{"formula": "KH", "sg": "#194", "xc": "r2SCAN", "volume per atom [A^3/atom]": 22.6, "experimental value": "KH (Fm-3m): volume = 23.15 Å³/atom (diffraction)"}
{"formula": "Y5Ni2Rh3", "sg": "R-3m", "xc": "r2SCAN", "E_f [eV per atom]": -0.64}